First-principles data

compound & symmetry & system & theory & K$_0$ [GPa] & measured \\
\hline
cubic perovskite NbCaO$_3$ & - & - & MACE-MPA-0 (machine-learned potential) & 191 & - \\
Ga$_3$Y & Pm$\bar{3}$m, no. 221 & - & optB88-vdW & 67 & - \\
Li2AgIn & F-43m & - & LDA & 59 & - \\
AlNi & R$\bar{3}$m, no. 166 & relaxed from the CuPt structure type & PBE & 143 & AlNi (Pm-3m): bulk modulus 158 GPa \\